Simulation summary

Crystal, Symmetry, Case, Method, Remark, Result, measured
LaAgO2, R-3m, -, r²SCAN+D3(BJ), -, volume 19.2 Å³/atom, -
LaRu2P2, I4/mmm, +2.4% biaxial strain in the (110) plane, r2SCAN, -, volume 18.4 Å³/atom, -
CoMnNiPd, "Pmm2, orthorhombic", biaxially strained by -2% in the (001) plane, LDA, -, net moment 1.12 μB/atom, -
zinc-blende ZnSe, F-43m, -, PBEsol, without LO-TO splitting, top optical phonon 212 cm-1, "highest zone-centre phonon = 205 cm⁻¹ (zinc blende, powder, 300 K, Raman scattering)"